First-principles data

Calculations on the cobalt chromium sulfide Co2CrS4 (#111) with rVV10 yield a density of states within about 0.2 eV of the Fermi energy of 0.770 states/eV per atom, a spin polarization around the Fermi energy of 52.09 % and a maximum local spin moment of 0.750 μB.

Calculations on LuMgNO (#123) (biaxially strained by +1% in the (110) plane) with GGA-PBEsol yield an average volume per atom of 11.9 Å^3/atom.

Calculations on TiNiSi (P4/nmm) (on the lattice of ZrNiSi) with HISS+SOC yield a density of states within about 0.2 eV of the Fermi energy of 0.287 states/eV per atom.

With RPA@r²SCAN, we obtain for Hf4RuCo intermetallic (#97) an E_f of -0.29 eV/atom.

Calculations on ZrHfPt intermetallic (#129) (lattice fixed to that of ZrTiPt) with AM05 (remark: doubtful) yield a density of states within about 0.2 eV of the Fermi energy of 0.477 states/eV per atom.

Calculations on Sc4Au6CuAg intermetallic (#107) with LDA (remark: doubtful: it includes the strain energy of another functional's geometry) yield an E_f of -0.73 eV/atom.

With PET-OMat-S+D3(BJ) (machine-learned potential), we obtain for Sr3Ca3GeO8 (#12) (+3% biaxial strain parallel to (001), zero out-of-plane strain) a strain energy of 19.47 meV atom⁻¹ and an average of the two in-plane principal stresses (tension taken as positive) of 6.201 GPa.

Calculations on the hafnium zirconium titanium sulfide HfZrTiS6 (#8) (-1.2% [010] uniaxial strain) with PET-OMAD-S+D3(BJ) (machine-learned potential) yield an average volume per atom of 19.1 Å^3/atom.

With HSE06+BSE, we obtain for Hf2TiSiO8 (#119) (at 6 GPa) an E_b^exc of the direct-exciton ground state of 0.590 eV, an energy of the lowest optically active exciton of 5.037 eV and a n(589 nm) with excitonic effects of 2.094.

Calculations on V6MoRh intermetallic (#65) with r²SCAN-L yield a density of states within about 0.2 eV of the Fermi energy of 0.917 states/eV per atom.

With GW (G0W0 from r²SCAN), we obtain for barium hexafluorotitanate (#166) (+1.2% [11-20] uniaxial strain) a calculated lowest direct band-gap energy E_dir of 8.674 eV.

With AK13, we obtain for ZrSn2N4 (R3m) an electron effective mass of 0.20 mₑ.

With LDA, we obtain for LaCu2BiO2Se2 (#99) an elastic modulus C44 of 17.62 GPa, a Poisson's ratio from the Hill-averaged bulk and shear moduli of 0.353, an isotropic aggregate V_P of 3.981 km/s, a polycrystalline shear wave velocity of 1.895 km/s and a θ_D^el of 246.9 K.

With r²SCAN, we obtain for the lanthanum platinum palladium silicide LaPt2PdSi2 (#164) a phonon resistivity ρ_ph perpendicular to c at T = 300 K of 13.52 μΩ·cm, a 300 K lattice-scattering resistivity along c of 231.3 μΩ·cm, an electron-phonon coupling constant λ of 0.488 and an electron MFP at 300 K of 11.06 nm.

Calculations on Pt2AgAu intermetallic (#10) with rev-vdW-DF2 yield an average volume per atom of 16.2 Å^3/atom.

With r²SCAN, we obtain for the lithium gold germanide Li2AuGe (#216) a lattice parameter a of 6.178 Å, a calculated density of 7.984 g/cm^3 and a ⟨d_NN⟩ of 2.675 Å. When it is measured, a = 6.17 Å (diffraction).

With r²SCAN, we obtain for Mg3Zr2 intermetallic (#166) a minimum optical phonon frequency ω_min at the Γ point (imaginary modes negative) of 64.70 cm^-1.

With HSE, we obtain for B3Sb2P (#36) (remark: doubtful: it includes the strain energy of another functional's geometry) an excess enthalpy over a mechanical mixture of P63mc BP and P63mc BSb of 44.44 meV atom⁻¹.

Calculations on the copper telluride Cu3Te2 (#155) with r²SCAN yield a calculated density of 7.439 g/cm^3, a ⟨d_NN⟩ of 2.565 Å, a lattice parameter a of 6.453 Å, a lattice constant c of 8.278 Å and an avg. NN distance at the Cu site (8 neighbors) of 2.715 Å.

Calculations on Ti4Al3 intermetallic (#139) with HSE12s yield a calculated energy band gap of 0.00 eV.

With r²SCAN, we obtain for Sr2IrPtCN (#22) an average volume per atom of 19.2 Å^3/atom.

With r²SCAN, we obtain for Nb6TeSe (#200) an isotropic aggregate V_P of 5.662 km/s, a polycrystalline shear wave velocity of 3.086 km/s and a θ_D^el of 393.6 K.

Calculations on HgZn3STe3 (R3m) with HSE yield an E_f of -0.54 eV/atom.

With GGA-PBEsol, we obtain for the lanthanum yttrium vanadium oxide LaYV2O8 (#119) an electron effective mass of 1.14 mₑ.

With GGA-PBEsol, we obtain for Ta2Ru3Al intermetallic (#65) an isotropic aggregate V_P of 5.490 km/s, a polycrystalline shear wave velocity of 2.768 km/s and a θ_D^el of 377.0 K.

Calculations on Be2Nb intermetallic (#191) with HISS yield a minimum optical phonon frequency ω_min at the Γ point (imaginary modes negative) of 440.6 cm^-1.

Calculations on wurtzite cadmium selenide with SOGGA yield an average volume per atom of 27.9 Å^3/atom. Measurements on it find a volume of 28.05 Å³/atom (diffraction).

Calculations on AgHSe (#39) with r²SCAN+D3(BJ) yield a minimum optical phonon frequency ω_min at the Γ point (imaginary modes negative) of 47.85 cm^-1.

Calculations on In4AlN5 (R3m) (-4.5% uniaxial strain along [1-100]) with HISS yield a calculated lowest direct band-gap energy E_dir of 1.647 eV, a strain energy of 16.84 meV atom⁻¹ and a uniaxial stress (+ tensile, − compressive) of -8.009 GPa.

Calculations on Mg4NiCu intermetallic (#97) with HSE yield a bulk modulus B of 59 GPa.

With OFR2, we obtain for the strontium copper germanide Sr2CuGe (#160) an E_f of -0.40 eV/atom.

Calculations on the indium bismuth oxide InBiO2 (#194) (biaxially strained by -2.4% in the (11-20) plane) with r²SCAN yield a density of states within about 0.2 eV of the Fermi energy of 0.133 states/eV per atom and an average of the two in-plane principal stresses (tension taken as positive) of -5.272 GPa.